Simulation summary

PBEsol predicts that hexagonal ordered YIn0.5Ga0.5O3 [P-6m2] (biaxially strained by -0.5% in the (10-10) plane) has a theoretical smallest direct gap of 2.659 eV.
HSE06@PBE predicts that GeSi2N4 [Cc] (-0.5% uniaxial strain along [010]) has a theoretical smallest direct gap of 4.897 eV.
Experiment gives unstrained CdCl2 (R-3m) a band gap of 6.4 eV (single crystal, near-normal-incidence reflectance). HSE06@PBE gives rhombohedral CdCl2 [R-3m] (under uniaxial strain of -0.75% in the [1-100] direction) a theoretical smallest direct gap of 4.927 eV.
WC predicts that monoclinic PbFe2O4 [Cc] has a theoretical smallest direct gap of 1.435 eV.
HSE06 predicts that monoclinic Pb3Si3N8 [Pm] (lattice fixed to that of Ge3Si3N8) has a theoretical smallest direct gap of 1.905 eV.
HSE06@PBE gives a nanosheet of Sb2Te3 (uniaxial strain ε_xx = -0.8%, x ∥ shortest lattice vector) a theoretical smallest direct gap of 1.170 eV.
As measured, Si (Fd-3m) has a smallest direct gap of 3.4 eV (diamond, approximate). RPBE predicts that diamond cubic Si [Fd-3m] has a theoretical smallest direct gap of 2.538 eV.
HSE06 predicts that trigonal BeCdNCl [P3m1] (at p = 5 GPa) has a theoretical smallest direct gap of 1.563 eV.